Simulation summary

Q: What does PET-OMAD-S (machine-learned potential) give for CuInTe2 (#122) (-1.5% biaxial strain in the (110) plane) (remark: without LO-TO splitting)?
A: The highest optical phonon frequency at Γ is 189 cm-1.

Q: What does optPBE-vdW give for Al2PAs (#115) (-2.4% uniaxial strain along [001])?
A: The average volume per atom is 22.1 Å3/atom.

Q: What does WC give for RhSn (P63/mmc)?
A: The average volume per atom is 19.2 Å3/atom.
In the lab, RhSn (P213) shows a volume of 16.90 Å³/atom (diffraction).

Q: What does SevenNet-l3i5 (machine-learned potential) give for VMo3Ga2C2 (P3m1)?
A: The lowest optical-branch frequency at the BZ center (negative for an imaginary mode) is 59.64 cm-1.

Task: estimate the GGA-PBEsol result for Li4Sr3SnSiN6 (Cm).
Answer: low-frequency dielectric constant 24.7

Task: estimate the PET-OMAD-S (machine-learned potential) result for Mo2WAl9 (#69).
Answer: lowest optical-branch frequency at the BZ center (negative for an imaginary mode) 30.63 cm-1

Q: What does r²SCAN give for CaCuF6 (R-3) (-1.6% biaxial strain in the (0001) plane)?
A: The D_calc is 3.576 g/cm3, the avg. NN distance r_NN is 1.875 Å, the min. Cu–1NN distance is 1.817 Å and the d_max from Cu to its first coordination shell is 1.817 Å.

Q: What does GGA-PBEsol give for Al8PAs3Sb4 (#160)?
A: The calculated energy band gap is 0.38 eV.

Q: What does r²SCAN give for Ga5AlN6 (#65) (-2% biaxial strain in the (001) plane)?
A: The a-axis lattice constant is 4.105 Å, the b lattice parameter is 12.33 Å, the lattice constant c is 4.275 Å, the D_calc is 7.056 g/cm3, the avg. NN distance r_NN is 2.041 Å and the min. Al–1NN distance is 2.012 Å.

Task: estimate the HSE result for CsTaO3 (Cmmm).
Answer: average volume per atom 14.8 Å3/atom

Q: What does r²SCAN give for Ti2PtLiIn2 (#187)?
A: The D_calc is 8.389 g/cm3, the avg. NN distance r_NN is 2.709 Å, the a-axis lattice constant is 4.599 Å, the lattice constant c is 5.698 Å and the average nearest-neighbor distance at the 11-coordinate Li site is 2.890 Å.

Q: What does LDA give for ZrTa2C (#65)?
A: The average volume per atom is 15.6 Å3/atom.

Task: estimate the GW (G0W0@PBE) result for TaNb (#227).
Answer: calculated energy band gap 0.00 eV

Task: estimate the PBEsol+SOC result for VIrRh (P63/mmc).
Answer: calculated energy band gap 0.00 eV

Task: estimate the PET-OMAD-S+D3(BJ) (machine-learned potential) result for MgZn2SeTe2 (#44).
Answer: average volume per atom 26.5 Å3/atom

Q: What does TM give for Rb2AcYTeS3 (Pm)?
A: The hole effective mass m_h* harmonically averaged over directions is 0.553 m_e and the alloy formation enthalpy from the P2/m parent compounds Rb2AcYTe4 and Rb2AcYS4 is 16.48 meV atom⁻¹.

Task: estimate the r²SCAN+SOC result for Cd3SnTe4 (#121).
Answer: ΔE_f -0.38 eV per atom

Q: What does r²SCAN give for TiV2N (P4/nmm) (remark: without LO-TO splitting)?
A: The highest optical phonon frequency at Γ is 625 cm-1.

Task: estimate the PET-MAD-S 1.6 (machine-learned potential) result for anatase TiO2 (#141) (-2% biaxial strain in the (100) plane).
Answer: mean κ_lat (T = 300 K) 8.660 W/m·K, κ_L (⊥ c, 300 K) 10.50 W/m·K, c-axis κ_lat at room temperature 4.975 W/m·K and isotropic average of the lattice thermal conductivity tensor at room temperature in the absence of isotopic disorder 8.684 W/m·K
In experiments on TiO2 (I41/amd), the thermal conductivity is 13.9 W/(m K) (film, 345 nm, in the basal plane, 295 K, beam-offset time-domain thermoreflectance) and the thermal conductivity is 4.3 W/(m K) (film, 345 nm, along c, 295 K, time-domain thermoreflectance). In experiments on TiO2 (anatase, I41/amd), the thermal conductivity is 5.7 W/(m K) (300 nm polycrystalline sputtered film, through-thickness, electrical conductivity below 3 S/m, pulsed light heating thermoreflectance).

Task: estimate the AK13 result for ScAlWO6 (#149).
Answer: calculated E_g^dir 3.354 eV

Q: What does TASK give for YLuPSbO8 (#119) (remark: doubtful)?
A: The hole effective mass m_h* harmonically averaged over directions is 5.312 m_e.

Task: estimate the revTPSS result for BaMgCd (P-6m2) (on the lattice of BaMgAg).
Answer: average DOS within approximately ±0.2 eV of the Fermi level 1.108 states/eV per atom and average electron speed at the Fermi level 3.798 10⁵ m/s

Task: estimate the r²SCAN result for LaCuBi2 (P4/nmm).
Answer: average volume per atom 26.9 Å3/atom

Q: What does HSE give for SrZnCu2As2 (#164)?
A: The ΔE_f is -0.52 eV per atom.

Q: What does HSE06+D3 give for CdI2-type VI2 (-1.5% uniaxial strain along [1-100]) (remark: without LO-TO splitting)?
A: The highest optical phonon frequency at Γ is 215 cm-1.

Task: estimate the PET-OMat-S (machine-learned potential) result for Ru2Ti2CN (#6).
Answer: ΔE_f -0.56 eV per atom

Task: estimate the PET-OMat-S (machine-learned potential) result for Ca2V2O7 (#2) (+1.5% uniaxial strain along [010]).
Answer: average volume per atom 14.0 Å3/atom

Task: estimate the PBEsol+D3 result for CsRbSr2As2 (P4mm).
Answer: ΔE_f -0.97 eV per atom

Task: estimate the GW (G0W0@r²SCAN) result for YCuSe2 (#10) (on the lattice of YCuS2).
Answer: calculated E_g^dir 1.278 eV

Q: What does GGA-PBEsol give for InB5P4As2 (#156)?
A: The average DOS within approximately ±0.4 eV of the Fermi level is 0.159 states/eV per atom.

Q: What does r²SCAN give for FrTl2NbS4 (#121) (-0.8% uniaxial strain along [110])?
A: The average lateral strain is 0.381 %.

Q: What does r²SCAN+D3(BJ)-ATM give for kesterite Cu2ZnGeTe4 (+2% uniaxial strain along [100])?
A: The calculated energy band gap is 0.00 eV.